DFT results

| Compound | Symmetry | System | Method | Remark | Result | experiment |
|---|---|---|---|---|---|---|
| Bi1 Cs1 Ge1 S4 | P2$_{1}$/c | - | r2SCAN-L | - | mean atomic volume 29.3 Å³/atom | volume 28.72 Å³/atom (153 K, diffraction) |
| Au2 Tm1 | I4/mmm | - | revPBE+D3 | - | cell length a 3.624 Å; unit-cell parameter c 8.891 Å | a = 3.648, c = 8.9 Å (MoSi2 type) |
| Ca1 O6 V2 | C2/m | - | BLYP | it relaxed far from the starting structure; of the electrons alone, at long wavelengths | n 1.93; birefringence 0.329 | - |
| Ba1 O11 Ti5 | P2$_{1}$/c | - | DFT (PBEsol) | of the electrons alone, at long wavelengths | n 2.44; birefringence 0.0743 | - |
| cubic AlN | F-43m | - | r2SCAN+D4 | - | highest zone-center phonon frequency with LO-TO splitting 918 cm⁻¹; LO(Γ) frequency 918 cm⁻¹ | zone-centre LO phonon 897 cm⁻¹ (zincblende) |
| ZrPt | Cmcm | - | BLYP | - | formation energy from the elements -1.21 eV per atom | formation enthalpy -190 kJ/mol |
| Br2 Cu1 O2 Sr2 | I4/mmm | r2SCAN+D3 geometry | HSE06 hybrid DFT | on the structure from r²SCAN+D3 | high-frequency dielectric constant 3.96 | - |
| cotunnite (PbCl2) | Pnma | on the r2SCAN+rVV10 structure | RPA | - | E$_{coh}$ 3.12 eV per atom | cohesive energy 797.8 kJ/mol (298 K) |
| Li1 Mg1 O4 P1 | Pnma | - | PBE0 | - | total (electronic + ionic) dielectric constant 7.5 | static permittivity 6.4 (ceramic, microwave, sintered at 950 C for 2 h) |
| Tl2Te3 | Cc | - | vdW-DF-cx | - | cell length a 11.857 Å; lattice constant b 6.627 Å; unit-cell parameter c 10.213 Å; lattice angle β 123.02 deg | - |
| Li | Im-3m | - | RPBE | - | shear modulus of a randomly oriented polycrystal 4.52 GPa; E (polycrystalline average) 12.2 GPa; isotropic Poisson's ratio 0.347; single-crystal elastic constant C11 14.5 GPa; single-crystal elastic constant C12 12.7 GPa; single-crystal elastic constant C13 12.7 GPa | shear modulus 4.24 GPa, Young's modulus 11.5 GPa (bcc), Poisson's ratio 0.359 (bcc), C11 13.42 GPa (bcc, single crystal, 298 K), C12 11.4 GPa (bcc, 298 K) |
| antifluorite Mg$_{2}$Ge | Fm-3m | - | r2SCAN+D3 | - | mean atomic volume 21.1 Å³/atom | - |